Calculated properties

cubic antiperovskite Mg3NSb, +1.6% biaxial strain in the (001) plane by LAK => theoretical direct gap E_g,dir 1.017 eV; vs experimental value: Mg3NSb (Pm-3m): smallest direct gap = 1.3 eV (film, 295 K, optical absorption onset)